Pd [Fm-3m]
functional: PBE
density of electronic states g(E) within roughly 0.2 eV on either side of the Fermi level: 2.235 states/eV per atom
mean Fermi speed: 2.741 10⁵ m/s
Voigt–Reuss–Hill shear modulus: 42.60 GPa
Young's modulus E in the Hill approximation: 117.8 GPa
c11: 199.3 GPa
c12: 152.0 GPa
observed: shear modulus 43.6 GPa (fcc), Young's modulus 123 GPa (polycrystal, 293 K), C11 227 GPa (cubic, single crystal, 298 K, adiabatic), C12 176 GPa (fcc, 298 K)

Re₂SeTe₃ [P3m1, No. 156]
functional: r²SCAN+rVV10
density of electronic states g(E) within roughly 0.2 eV on either side of the Fermi level: 0.454 states/eV per atom
spin polarisation near the Fermi level: 66.50 %
highest spin moment of any atom: 1.013 Bohr magnetons

SiBr4 [P21/c], -1.5% uniaxial strain along [001]
functional: PET-MAD-S 1.6+D3(BJ) (machine-learned potential)
cell volume per atom: 33 Å³/atom
observed: unstrained SiBr4 (P21/c): volume 33.91 Å³/atom (147 K, diffraction)

VNbTi₂O₈ [Cmm2, No. 35], under 12 GPa
functional: PBEsol
maximum first-shell bond length around niobium: 1.975 Å
volume change: -4.609 %

SnSi₂Ge₃ [Cm, No. 8], Cm ordering
functional: PET-OMat-S (machine-learned potential)
Voigt–Reuss–Hill shear modulus: 41.13 GPa
Young's modulus E in the Hill approximation: 100.4 GPa
highest Γ-point phonon frequency of the simulation cell: 383.1 1/cm
energy per atom referenced to the Imm2 atomic arrangement: 14.54 meV/atom

α-quartz SiO₂ [P3₁21, No. 152]
functional: r²SCAN+rVV10
effective mass of electrons: 0.49 m0
observed: SiO2 (amorphous): electron mass 0.5 m_e (film, tunnelling effective mass, thermally grown thin oxide, Fowler-Nordheim tunnelling)

GaIn₃Se₄ [P3m1, No. 156]
functional: PET-OMAD-S+D3(BJ) (machine-learned potential)
c44: 8.17 GPa

C15 V₂Ta [Fd3̄m, No. 227], uniaxial strain ε = +0.75% along [001]
functional: PET-MAD-S 1.6 (machine-learned potential)
ΔE vs. the undeformed cell: 0.552 meV/atom
uniaxial stress (tension positive): 1.663 GPa

TiHf₂C₂N [P3̄m1, No. 164]
functional: MACE-MPA-0 (machine-learned potential)
cell volume per atom: 12 Å³/atom

NbGaPb₂O₆ [Amm2, No. 38]
functional: r2SCAN
ΔH_f: -2.1 eV/atom

Al₂CuAg₂ [I4/mmm, No. 139], cell parameters taken from Co₂CuAl₂
functional: revPBE
calculated energy gap: 0.0 eV

Nb₃TaP₄ [Pmm2, No. 25]
functional: MACE-MPA-0+D3(BJ) (machine-learned potential)
frequency of the lowest Γ-point optical mode (negative values denote imaginary frequencies): 87.37 1/cm

NiAs-type TiS
functional: r2SCAN
density of electronic states g(E) within roughly 0.2 eV on either side of the Fermi level: 0.584 states/eV per atom
mean Fermi speed: 2.739 10⁵ m/s

GaAlP2 [P3m1], +0.8% uniaxial strain along [0001]
functional: GFN1-xTB (tight binding)
cell volume per atom: 22 Å³/atom

GaInN₂ [P3m1, No. 156], uniaxial strain ε = -1.5% along [112̄0]
functional: GFN1-xTB (tight binding)
remark: without LO-TO splitting
highest Γ-point phonon frequency: 468 1/cm

ReMoS₄ [Pm, No. 6], uniaxial strain ε = +1% along [100]
functional: PBE+D3(BJ)
cell volume per atom: 17 Å³/atom

AlInScN₃ [P3m1, No. 156], (101̄0)-plane biaxial strain: -2.25%
functional: MACE-MPA-0 (machine-learned potential)
ΔE vs. the undeformed cell: 14.54 meV/atom
mean in-plane stress σ_∥ (positive = tensile): -9.782 GPa

CaC2-type BaC₂
functional: PBE
unit-cell parameter a: 4.393 Å
unit-cell parameter c: 7.252 Å
mass per unit volume: 3.829 g/cm^3
mean nearest-neighbor separation: 1.841 Å
observed: a = 4.39, c = 7.05 Å, density 3.895 g/cm³ (tetragonal, X-ray)

Sn₂Pb₂TeSSe₂ [P4/mmm, No. 123], (100)-plane biaxial strain: +1.5%
functional: r2SCAN
unit-cell parameter c: 37.42 Å
mass per unit volume: 6.768 g/cm^3
mean nearest-neighbor separation: 2.991 Å
maximum first-shell bond length around lead: 3.351 Å
(100) out-of-plane strain: -1.014 %

BiCu₂SbO₄ [P2₁/m, No. 11]
functional: SevenNet-0+D3(BJ) (machine-learned potential)
ΔH_f: -0.8 eV/atom

CuGe₂TiO₅ [P3m1, No. 156]
functional: rev-vdW-DF2
ΔH_f: -1.6 eV/atom

NiBiO₂S [P4mm, No. 99]
functional: PBE
cell volume per atom: 15 Å³/atom

In₃Sc₄N₇ [R3̄m, No. 166], R3̄m ordered phase, 43% dissimilar pairs
functional: PBE
harmonic mean of the directional hole effective masses: 0.426 m0
energy per atom referenced to the R3m atomic arrangement: 10.63 meV/atom

MoWO5 [Fmm2]
functional: PBEsol
density of electronic states g(E) within roughly 0.4 eV on either side of the Fermi level: 0.406 states/eV per atom